Computed values

Task: estimate the GGA-PBEsol result for BaInZn (space group P6_3/mmc).
Answer: electronic density of states near the Fermi level (within about 0.4 eV) 0.592 states/eV per atom and total energy with respect to the C2/m structure 27.84 meV atom⁻¹

Task: estimate the GGA-PBEsol result for OTi6 (space group P-31c) ((0001) biaxial strain, ε = -1%).
Answer: electronic density of states near the Fermi level (within about 0.4 eV) 0.820 states/eV per atom, energy relative to the unstrained structure 2.791 meV atom⁻¹ and average in-plane stress (tensile positive) -2.921 GPa

Task: estimate the GGA-PBEsol result for CaAg5AlGa (space group Cmcm) (on the lattice of CaPd5AlGa).
Answer: electronic density of states near the Fermi level (within about 0.4 eV) 0.307 states/eV per atom

Task: estimate the r²SCAN result for B4RuU (space group Cmmm) (+3% [001] uniaxial strain).
Answer: electronic density of states near the Fermi level (within about 0.4 eV) 0.871 states/eV per atom, energy relative to the unstrained structure 9.989 meV atom⁻¹ and σ (uniaxial, tension positive) 10.40 GPa

Q: What does SOGGA give for MnAlGe (manganese aluminum germanide) (space group Pmmn) (parallel magnetic moments)?
A: The electronic density of states near the Fermi level (within about 0.4 eV) is 0.576 states/eV per atom, the spin polarisation near the Fermi level is -38.61 % and the maximum atom-resolved spin moment is 1.777 μ_B.
In experiments on MnAlGe (P4/nmm), the ordered moment is 1.4 μB (powder, for Mn, neutron diffraction).

Task: estimate the r2SCAN-L result for ordered In2.5Ga0.5Te4 (space group I-4) (+3% [001] uniaxial strain).
Answer: electronic density of states near the Fermi level (within about 0.4 eV) 0.320 states/eV per atom

Q: What does mBEEF give for AuCCrSc2 (space group Cmmm) (parallel magnetic moments)?
A: The electronic density of states near the Fermi level (within about 0.4 eV) is 0.511 states/eV per atom, the spin polarisation near the Fermi level is -3.40 % and the maximum atom-resolved spin moment is 2.753 μ_B.

Task: estimate the WC result for Au2Ca3Sb4Zn2 (space group P-3m1) ((0001) biaxial strain, ε = +2.4%).
Answer: electronic density of states near the Fermi level (within about 0.4 eV) 0.135 states/eV per atom

Q: What does r2SCAN+D3(BJ) give for CaCdCu4O6 (space group Pmm2)?
A: The electronic density of states near the Fermi level (within about 0.4 eV) is 0.286 states/eV per atom.

Q: What does rev-vdW-DF2 give for Ta5Si2C7 (space group R3m) (on the lattice of Ge5Si2C7)?
A: The electronic density of states near the Fermi level (within about 0.4 eV) is 0.691 states/eV per atom.

Task: estimate the GGA-PBEsol result for Co6HfSi6TiZr (space group Fmm2).
Answer: electronic density of states near the Fermi level (within about 0.4 eV) 0.582 states/eV per atom

Task: estimate the LDA result for Sr4Ir4Ga2PbGe (space group I4mm).
Answer: electronic density of states near the Fermi level (within about 0.4 eV) 0.511 states/eV per atom

Q: What does r²SCAN give for CuNiO2 (space group Pmmm) (-1% [010] uniaxial strain)?
A: The electronic density of states near the Fermi level (within about 0.4 eV) is 0.497 states/eV per atom, the energy relative to the unstrained structure is 0.684 meV atom⁻¹ and the σ (uniaxial, tension positive) is -2.050 GPa.

Q: What does r2SCAN+D3(BJ) give for Nb3S8Ti (space group P-3m1) ((0001) biaxial strain, ε = -3%)?
A: The electronic density of states near the Fermi level (within about 0.4 eV) is 0.422 states/eV per atom, the energy relative to the unstrained structure is 24.54 meV atom⁻¹ and the average in-plane stress (tensile positive) is -7.006 GPa.

Q: What does GGA-PBEsol give for CoGe2Ni7Si2 (space group Pm) ((010) biaxial strain, ε = +1%)?
A: The electronic density of states near the Fermi level (within about 0.4 eV) is 0.461 states/eV per atom, the energy relative to the unstrained structure is 1.705 meV atom⁻¹ and the average in-plane stress (tensile positive) is 2.482 GPa.

Task: estimate the LDA result for Fe2Ni9Cu (space group P4/mmm).
Answer: electronic density of states near the Fermi level (within about 0.4 eV) 1.048 states/eV per atom, spin polarisation near the Fermi level -44.59 % and maximum atom-resolved spin moment 2.657 μ_B

Q: What does HSE06 give for Au7Mn (space group Fm-3m) (lattice fixed to that of MnRh7)?
A: The electronic density of states near the Fermi level (within about 0.4 eV) is 0.255 states/eV per atom and the maximum atom-resolved spin moment is 4.323 μ_B.

Q: What does GGA-PBEsol give for WCo2Pt (space group I4/mmm) (at 5 GPa)?
A: The electronic density of states near the Fermi level (within about 0.4 eV) is 1.057 states/eV per atom and the maximum atom-resolved spin moment is 0.678 μ_B.

Q: What does r²SCAN give for Ge3V5 (space group P6_3/mcm) (-2% [1-100] uniaxial strain) (remark: doubtful)?
A: The electronic density of states near the Fermi level (within about 0.4 eV) is 0.691 states/eV per atom, the spin polarisation near the Fermi level is 11.73 %, the maximum atom-resolved spin moment is 1.080 μ_B, the energy relative to the unstrained structure is 4.358 meV atom⁻¹ and the σ (uniaxial, tension positive) is -4.929 GPa.

Q: What does HSE06 give for CoNi3Si4V4 (space group Pmm2) (at 2 GPa)?
A: The electronic density of states near the Fermi level (within about 0.4 eV) is 0.303 states/eV per atom.

Q: What does N12 give for BaHO2V (space group P4/mmm)?
A: The electronic density of states near the Fermi level (within about 0.4 eV) is 0.476 states/eV per atom and the maximum atom-resolved spin moment is 1.421 μ_B.

Task: estimate the r²SCAN result for W3Ti2Si2C7 (space group R3m).
Answer: electronic density of states near the Fermi level (within about 0.4 eV) 0.376 states/eV per atom

Q: What does GGA-PBEsol give for La4BiS7 (space group P-4m2) (at 3 GPa)?
A: The electronic density of states near the Fermi level (within about 0.4 eV) is 0.213 states/eV per atom.

Task: estimate the GGA-PBEsol result for Bi2SbZr3 (space group Cmcm) (-1.5% [010] uniaxial strain).
Answer: electronic density of states near the Fermi level (within about 0.4 eV) 0.631 states/eV per atom, energy relative to the unstrained structure 3.001 meV atom⁻¹ and σ (uniaxial, tension positive) -2.695 GPa